DFT results

C3H8ClNO4 (P21/c, #14) was studied in HSE06+D3, where its a equals 8.025 Å, its b-axis length equals 8.086 Å, its c-axis lattice parameter equals 9.671 Å, its ρ equals 1.692 g cm⁻³, its avg. NN distance rNN equals 1.170 Å and its ∠(a, c) of the conventional cell equals 99.65 °. In experiments on C3H8ClNO4 (P21/c), a = 8.1, b = 8.269, c = 9.997 Å (single crystal, 293 K, single-crystal X-ray diffraction, on the paper's own axes).
intermetallic La4CuAg2In (R-3m, #166) was studied in r2SCAN, where its a equals 5.401 Å, its c-axis lattice parameter equals 26.21 Å, its ρ equals 7.145 g cm⁻³ and its avg. NN distance rNN equals 3.173 Å.